Computed values

MgLaScO₄ (I4mm, No. 107); HSE06; calculated minimum direct band gap: 4.444 eV
Mg2TiGeO6 (R3); GW (G₀W₀@PBEsol); calculated minimum direct band gap: 5.458 eV
ordered CdS₀.₅Se₀.₅ (P3m1, No. 156), uniaxial strain ε = +1% along [112̄0]; PBE0@PBE; calculated minimum direct band gap: 2.309 eV
HfZr₂S₆ (P3̄m1, No. 164); r²SCAN; calculated minimum direct band gap: 1.810 eV
ordered In₀.₇₅Ga₀.₂₅Te₀.₅Se₀.₅ (P3m1, No. 156); r2SCAN+D3(BJ); calculated minimum direct band gap: 0.662 eV
molybdenum(IV) selenide (MoSe₂) (R3m, No. 160), at the lattice parameters of MoS₂; LDA; calculated minimum direct band gap: 1.373 eV [lab value: unstrained MoSe2 (P63/mmc): smallest direct gap 1.42 eV (bulk)]
ZnTiWO6 (Cm), +2% uniaxial strain along [100], other dimensions held; PBE; calculated minimum direct band gap: 2.764 eV
hafnium germanate (HfGeO₄) (Cmmm, No. 65), uniaxial strain ε = +1.5% along [010]; HSE06@PBE; calculated minimum direct band gap: 3.221 eV
double perovskite caesium silver indium bromide; PBEsol (remark: doubtful: the gap is so narrow that the bands may be crossed or inverted); calculated minimum direct band gap: 0.103 eV [lab value: optical gap 2.36 eV (powder, diffuse reflectance)]
Sc₂AlN₃ (Immm, No. 71), biaxially strained by +1% in the (001) plane; r²SCAN; calculated minimum direct band gap: 2.096 eV
Ca₂PbP₂ (P4̄m2, No. 115); HSE06; calculated minimum direct band gap: 0.986 eV
ordered AlTa₀.₅Nb₀.₅O₄ (Pnc2, No. 30), biaxially strained by +1.5% in the (100) plane; PBE; calculated minimum direct band gap: 3.057 eV